Crystal & Symmetry & System & Method & Remark & Result & experimental value \\
\hline
VSbS3 & P3m1 & - & rev-vdW-DF2 & - & density ρ 3.874 g/cm³; mean nearest-neighbour (NN) spacing 2.420 Å; unit-cell parameter a 3.819 Å; unit-cell edge length c 9.123 Å; ⟨d⟩ from the V site to its 4 NNs 2.306 Å & - \\
monoclinic RbTaO3 & - & +1.2% uniaxial strain along [010] & PBEsol & doubtful & conduction-band effective mass 2.70 m₀ & - \\
PdB & Pnma & - & PBEsol & - & density ρ 9.562 g/cm³; mean nearest-neighbour (NN) spacing 2.026 Å; unit-cell parameter a 6.166 Å; unit-cell parameter b 3.095 Å; unit-cell edge length c 4.267 Å; ⟨d⟩ from the Pd site to its 7 NNs 2.357 Å & - \\
K2As2SnS6 & P-3 & - & HSE03 & - & calculated band gap E_g 1.89 eV & optical gap 1.89 eV (at an unstated temperature, by diffuse reflectance, on a powder) \\